Simulation summary

Q: What does EAM (force field) give for orthorhombic TiNi [Cmcm] (remark: doubtful: it relaxed to a cell whose proportions differ from the given one's by over 8%)?
A: The volume is 14 Å³/atom.
As measured, TiNi (P21/m) has a volume of 13.69 Å³/atom (diffraction).

Task: estimate the DFT-PBEsol result for cubic GdFe₂ [Fd-3m].
Answer: density of states within about 0.4 eV of the Fermi level 1.156 states/eV per atom, spin polarisation near the Fermi level -27.94 % and largest spin moment on one atom 6.742 μB

Q: What does PET-OMAD-S (machine-learned potential) give for rhombohedral PdAuBi₆ [R-3] (remark: without LO-TO splitting)?
A: The highest zone-center phonon frequency is 142 cm-1.

Task: estimate the hybrid DFT (HSE06) result for the (100) surface of In3Al2P2As3 [Imm2] (8.2 Å film).
Answer: mean distance to the nearest neighbour 2.483 Å, distance between the film's outermost nuclei 7.050 Å and shortest distance between two atoms 2.332 Å

Task: estimate the hybrid DFT (HSE06) result for neutral Vac_H in trigonal K₂NaRhH₆ [P-3m1] (30-atom cell).
Answer: computed widest gap near the Fermi level 1.864 eV, computed gap between filled and empty levels 1.519 eV, net spin moment of the cell 1 μB and largest spin moment on one atom 0.343 μB

Task: estimate the PET-OMat-S (machine-learned potential) result for Mn_Mg in monoclinic Mg₄LaZn₈ [C2/m] (1 in 8).
Answer: substitution energy 0.6 eV

Task: estimate the r²SCAN+rVV10 result for rock-salt SnAs(110) surface [Fm-3m] (12.1 Å film) (remark: doubtful: it includes the strain energy of another functional's geometry).
Answer: surface energy 0.7 J/m2

Q: What does HSE06+D3(BJ) give for monoclinic HfSeTe [P2₁/m]?
A: The computed smallest direct gap is 0.579 eV.

Q: What does hybrid DFT (HSE06) give for neutral Sbᵢ in hexagonal Sc₁₀Ga₃Sb₃ [P-62m] (32-atom cell)?
A: The density of states within about 0.4 eV of the Fermi level is 0.566 states/eV per atom.

Q: What does DFT-PBEsol give for P_As in rhombohedral Sc₈As₃SeS₄ [R-3m] (1 in 6)?
A: The substitution energy is -0.4 eV.

Task: estimate the PET-MAD-S 1.6 (machine-learned potential) result for orthorhombic Hf₂TiN [Immm].
Answer: shear modulus (Hill average) 86.32 GPa, Young's modulus (Hill average) 216.2 GPa, Poisson's ratio (Hill average) 0.252, longitudinal speed of sound in a polycrystal 4.920 km/s, transverse speed of sound in a polycrystal 2.833 km/s and elastic Debye temperature 370.4 K

Q: What does DFT (LDA) give for a (100) film of YScGa (about 8 Å thick (on the ordered crystal's own axes), with Al for the outermost Ga)?
A: The work function is 4.2 eV.

Q: What does DFT-PBEsol give for tetragonal MnFeGa [I4mm]?
A: The volume is 11 Å³/atom.

Q: What does DFT (LDA) give for neutral Vac_Ga (next to 5 Au) in triclinic YAu₃Ga₂ [P-1] (24-atom cell)?
A: The density of states within about 0.4 eV of the Fermi level is 0.401 states/eV per atom.

Task: estimate the rev-vdW-DF2 result for orthorhombic Mg₂InBi(100) surface [Pmmn] (13.3 Å film) (remark: doubtful: the cells may differ in a second way, such as a distortion that only some of them made, so their differences needn't come from the stated change).
Answer: density of states within about 0.2 eV of the Fermi level 0.486 states/eV per atom

Task: estimate the DFT-PBEsol result for tetragonal TiGeO₄(100) surface [I-4m2] (7.4 Å film).
Answer: electron affinity 4.3 eV

Task: estimate the DFT-PBEsol result for W_Ta in tetragonal Ta₄CuTe₄Se₄ [I-4m2] (1 in 8).
Answer: lattice constant a 7.556 Å, lattice constant c 10.71 Å, mean distance from the doped site to its 3 nearest neighbours 2.521 Å and change in volume per atom -0.834 %

Task: estimate the PET-OMat-S (machine-learned potential) result for a neutral Cs vacancy (next to 2 Br and 4 Cl) in Cs4Cl3Br [I4/mmm] (32-atom cell, from the pure elements).
Answer: formation energy 3.0 eV

Task: estimate the HISS result for monoclinic Sc₄SbBi₃(110) surface [P2/c] (10.6 Å film) (remark: doubtful: it includes the strain energy of another functional's geometry).
Answer: surface energy 0.8 J/m2

Task: estimate the DFT-PBEsol result for Co3CuAl3 [Cm] (remark: doubtful).
Answer: volume 12 Å³/atom

Task: estimate the hybrid DFT (HSE06) result for Fe substituting for Co in La5Co2Sn [Fmmm] (1 in 8) (remark: doubtful: it includes the strain energy of another functional's geometry).
Answer: substitution energy 1.4 eV

Q: What does DFT-PBEsol give for Si_As in monoclinic Tl₂CuAsO₄ [P2₁] (1 in 4)?
A: The substitution energy is -3.7 eV.

Task: estimate the DFT (r2SCAN) result for neutral Vac_Si (next to 2 C) in tetragonal Si₂C [I-4m2] (54-atom cell) (remark: doubtful: the result may have an error that comes from the set-up or the analysis).
Answer: mean outward shift of the defect site's first shell of neighbours 0.198 Å

Task: estimate the DFT (r2SCAN) result for neutral Vac_Ta (site 1 of 3) in trigonal Ta₃MoC₂ [P3m1] (24-atom cell).
Answer: mean outward shift of the defect site's first shell of neighbours 0.062 Å and largest shift of a host atom 0.082 Å